Crystal & Space group & Case & Method & Volume [Å³/atom] & experiment \\
\hline
AlB2-type TiB2 & P6/mmm & +1.2% uniaxial strain along [11-20] & PBEsol & 8.5 & unstrained TiB2 (P6/mmm): volume 8.59 Å³/atom (diffraction) \\
NiPtGe2 & P21/m & - & HSE06 & 14.4 & - \\
NiLaO3 & Imma & - & SOGGA & 10.8 & NiLaO3 (R-3c): volume 11.25 Å³/atom (diffraction) \\
GaMgF5 & C2/c & ε_biax = -1.2% in the (100) plane & r²SCAN & 11.4 & - \\
Ga6InAs7 & R3m & - & PET-OMat-S+D3(BJ) (machine-learned potential) & 23.7 & - \\
Ru3Cu5Ni4 & P3m1 & - & HSE06 & 12.3 & - \\
Li3SbS3 & R-3 & ε_biax = -1% in the (0001) plane & r²SCAN & 20.6 & - \\
Ta2Ba3O3S4 & P63 & - & HSE06 & 23.3 & - \\
ZnSe & P42/mnm & -1.5% biaxial strain in the (100) plane & PBEsol & 23.3 & unstrained ZnSe (F-43m): volume 22.76 Å³/atom (diffraction) \\
VTi3B4 & Cm & ε_[100] = +1.5%, uniaxial & r²SCAN & 10.3 & - \\
Hf3Sn & Pm-3m & - & r²SCAN & 21.4 & - \\
Ag6Pd & R-3m & - & PBEsol & 16.4 & - \\